DFT results

## ε-Cu3Sn (Pmmn, #59), -1.2% biaxial strain in the (010) plane
r²SCAN results
remark: without LO-TO splitting
top optical phonon: 229 cm-1

## gallium orthotantalate (Cmmm, #65)
HISS results
remark: without LO-TO splitting
top optical phonon: 878 cm-1

## Li3YSc2S3Te3 (P31m, #157), +0.8% biaxial strain in the (10-10) plane
HSE results
remark: without LO-TO splitting
top optical phonon: 370 cm-1

## HgMoO4 (C2/c), +1.6% uniaxial strain along [100]
r²SCAN results
remark: without LO-TO splitting
top optical phonon: 926 cm-1

## α-quartz germanium(IV) oxide (P3121, #152), -0.8% uniaxial strain along [1-100]
r²SCAN results
remark: without LO-TO splitting
top optical phonon: 944 cm-1
experimental value: unstrained GeO2 (P3121): highest zone-centre phonon 960 cm⁻¹ (Raman)

## YInS2 (yttrium indium sulfide) (R-3m, #166)
DFT-LDA results
remark: without LO-TO splitting
top optical phonon: 265 cm-1

## Hf-Rh-Zn-Ga compound Hf3Rh6Zn2Ga (Immm, #71)
GGA-PBEsol results
remark: without LO-TO splitting
top optical phonon: 207 cm-1

## ZrSnPtS6 (zirconium tin platinum sulfide) (P3m1, #156), +1.5% shear strain between [11-20] and [1-100]
HSE06+D3(BJ) results
remark: without LO-TO splitting
top optical phonon: 384 cm-1

## NaBaScWO6 (F-43m, #216)
vdW-DF2 results
remark: without LO-TO splitting
top optical phonon: 811 cm-1

## Sc-Ga-Al compound Sc2GaAl3 (Pmm2, #25)
GGA-PBEsol results
remark: without LO-TO splitting
top optical phonon: 402 cm-1

## MgPbHg2S4 (magnesium lead mercury sulfide) (I-42m, #121)
HSE results
remark: without LO-TO splitting
top optical phonon: 322 cm-1

## NaKInGaF6 (F-43m, #216), +4.5% shear strain between [001] and [110]
r²SCAN results
remark: without LO-TO splitting
top optical phonon: 539 cm-1

## Ag-Cu compound AgCu8 (I4/mmm, #139), +2.4% biaxial strain in the (001) plane, other dimensions held
GGA-PBEsol results
remark: without LO-TO splitting
top optical phonon: 233 cm-1

## B19 WIr, -0.8% biaxial strain in the (001) plane
PET-OMat-S (machine-learned potential) results
remark: without LO-TO splitting
top optical phonon: 178 cm-1

## Zn4S2SeTe (P-4m2)
Stillinger-Weber (force field) results
remark: without LO-TO splitting
top optical phonon: 432 cm-1

## cesium hexafluoroniobate(V) (R-3m, #166)
GGA-PBEsol results
remark: without LO-TO splitting
top optical phonon: 660 cm-1

## Y-Pd-Ga compound YPd2Ga (P63/mmc, #194), at 9 GPa
HSE results
remark: without LO-TO splitting
top optical phonon: 216 cm-1

## Co2HfSi2 (cobalt hafnium silicide) (I4/mmm, #139)
HISS results
remark: without LO-TO splitting
top optical phonon: 542 cm-1

## Rb2KInBr4 (rubidium potassium indium bromide) (P2/m, #10), +1% uniaxial strain along [001]
r²SCAN results
remark: without LO-TO splitting
top optical phonon: 119 cm-1

## CaCuO2 (calcium copper oxide) (P4/mmm, #123), +1.5% uniaxial strain along [110]
GGA-PBEsol results
remark: without LO-TO splitting
top optical phonon: 585 cm-1
experimental value: CaCuO2 (infinite-layer, P4/mmm): highest zone-centre phonon 573 cm⁻¹ (film, 300 K, infrared reflectivity)

## Pt2IrGe (platinum iridium germanide) (Fmmm, #69)
GGA-PBEsol results
remark: without LO-TO splitting
top optical phonon: 271 cm-1

## In6PSb5 (C222, #21), at 2 GPa
optPBE-vdW results
remark: without LO-TO splitting
top optical phonon: 284 cm-1

## W5VN6 (tungsten vanadium nitride) (P-6m2, #187)
MACE-MPA-0 (machine-learned potential) results
remark: without LO-TO splitting
top optical phonon: 577 cm-1

## YZn3Cu2 (Cmmm)
PET-OMat-S (machine-learned potential) results
remark: without LO-TO splitting
top optical phonon: 240 cm-1